First-principles data

Compound, Space group, Case, Theory, Remark, Result, measured
MgGe2ZrO5, P3m1, "(0001) biaxial strain, ε = -0.75%", rVV10, -, directionally averaged hole effective mass (harmonic mean) 4.617 m_e; strain-induced change in total energy 1.324 meV atom⁻¹; mean biaxial stress (tension positive) -1.880 GPa, -
ScTaO4, Pnc2, uniaxial [001] strain of +0.8%, PBEsol, without LO-TO splitting, highest phonon wavenumber at q = 0 (without LO–TO splitting) 840 cm⁻¹, -
ordered Si0.5Ge0.125Sn0.375, P2, "(001) biaxial strain, ε = -1%", r2SCAN, -, DOS within ~0.2 eV of EF 0.016 states/eV per atom; strain-induced change in total energy 1.953 meV atom⁻¹; mean biaxial stress (tension positive) -1.243 GPa, -
Hf2Zr4CB5, P3m1, uniaxial [0001] strain of -1%, PBEsol, -, "DOS within ~0.4 eV of EF 0.506 states/eV per atom; strain-induced change in total energy 0.900 meV atom⁻¹; σ (uniaxial, tension positive) -1.821 GPa", -
Co2Pt3PdSi3, Amm2, "ε = +2.25% along [100], all other strain components zero", PBEsol, -, mean distance to the closest neighbouring atom 2.385 angstrom; minimum first-shell distance around Pd 2.361 angstrom; d_max from Pd to its first coordination shell 2.398 angstrom, -
TaWO4, Cmmm, "under biaxial strain of +2% in the (001) plane, other dimensions fixed", WC, -, DOS within ~0.2 eV of EF 0.451 states/eV per atom, -
ordered Ga0.25Al0.75N, P-43m, at 4 GPa, PET-MAD-S 1.6 (machine-learned potential), -, V/N 10 Å^3/atom, -
ordered Mg0.5Zn0.5Ga0.5Al1.5O4, R3m, "(0001) biaxial strain, ε = +1.6%", PBEsol, -, V/N 10 Å^3/atom, -
Co2AgTi, P-6m2, -, optB88-vdW, doubtful: it includes the strain energy of another functional's geometry, formation energy from the elements 0.1 eV/atom, -
CePtSi2, Cmcm, -, PBE, -, d_max from Si to its first coordination shell 2.440 angstrom, -
Ni3Cu3Sn2, Pm, -3% biaxial strain in the (001) plane, PET-OMat-S (machine-learned potential), -, V/N 13 Å^3/atom, -
Pb2SnSe3, P-3m1, -, LDA, doubtful: the gap is so narrow that the bands may be crossed or inverted, theoretical energy gap 0.0 eV, "Pb2SnSe3 (alloy, Fm-3m): band gap = 0.1 eV (film, doped, 2 K, infrared Landau-level magneto-spectroscopy)"
CaZn2PSb, P3m1, -, PBEsol, -, V/N 22 Å^3/atom, -
Ti3Mo3Al4, Amm2, [001]–[100] shear strain: +3.38%, LDA, -, DOS within ~0.2 eV of EF 0.429 states/eV per atom; strain-induced change in total energy 7.052 meV atom⁻¹; shear stress τ 4.452 GPa, -
MoReS4, -, "sheet, -0.8% biaxial strain in its plane", PBE, -, electron work function 4.5 eV, -
L12 ZrIr3, -, -, PET-OMat-S (machine-learned potential), -, V/N 16 Å^3/atom, volume = 15.33 Å³/atom (diffraction)
GePdO2, P4/mmm, -, PBE, -, elastic modulus C13 61.51 GPa; elastic modulus C33 114.2 GPa; elastic modulus C44 2.44 GPa; Poisson's ratio (Voigt–Reuss–Hill average) 0.408, -
TaNbO5, P21/m, uniaxial [010] strain of -2.4%, PBE0@PBE, -, theoretical energy gap 4.6 eV, -
TlGaBi2, P3m1, on the lattice of InGaBi2, PBE, -, DOS within ~0.2 eV of EF 0.203 states/eV per atom, -
TiGe, P63/mmc, -, PW91, -, DOS within ~0.2 eV of EF 0.293 states/eV per atom; Fermi velocity averaged over the Fermi surface 3.261 10⁵ m/s, -
VSnSe4, P2/m, "ε = -4.5% along [010], all other strain components zero", PBE+rVV10L, -, theoretical energy gap 0.0 eV, -
Ti4PdPt3Sn4, P-43m, -, r2SCAN, -, directionally averaged hole effective mass (harmonic mean) 0.734 m_e, -
magnesite (MgCO3), R-3c, -, PET-MAD-S 1.6 (machine-learned potential), -, V/N 9 Å^3/atom, volume = 9.32 Å³/atom (diffraction)
WC-type MoN, -, "(0001) biaxial strain, ε = +3%", LDA, without LO-TO splitting, highest phonon wavenumber at q = 0 (without LO–TO splitting) 485 cm⁻¹, -
CuZnSe2, R3m, -, r2SCAN, -, V/N 21 Å^3/atom, -
Li3Bi, Fm-3m, at 2 GPa, r2SCAN, -, directionally averaged hole effective mass (harmonic mean) 0.238 m_e, -
ordered GaAs0.5Sb0.5, Ima2, -, PET-MAD-S 1.6 (machine-learned potential), -, V/N 26 Å^3/atom, -
TaMoPt2Se8, P-6m2, uniaxial [1-100] strain of -1.6%, r²SCAN+rVV10, -, theoretical energy gap 0.0 eV, -
MoB4, Immm, -, PBEsol, -, unit cell dimension a 2.942 angstrom; b-axis lattice constant 4.952 angstrom; c lattice constant 5.759 angstrom; mass density 5.508 g/cm3; mean distance to the closest neighbouring atom 1.861 angstrom; minimum first-shell distance around B 1.775 angstrom, MoB4 (hexagonal): density = 6.18 g/cm³ (theoretical density)
Mg3NiP2O9, C2/m, -, r2SCAN, -, largest on-site spin moment 1.740 Bohr magnetons, -
cubic ReO3, -, "(110) biaxial strain, ε = +1%", PBEsol, -, Fermi velocity averaged over the Fermi surface 8.502 10⁵ m/s; strain-induced change in total energy 3.447 meV atom⁻¹; mean biaxial stress (tension positive) 4.387 GPa, -
Cu2O, Pn-3m, -, PBEsol, without LO-TO splitting, highest phonon wavenumber at q = 0 (without LO–TO splitting) 662 cm⁻¹, "highest zone-centre phonon = 605 cm⁻¹ (cuprite, single crystal, infrared reflectance with Kramers-Kronig transformation)"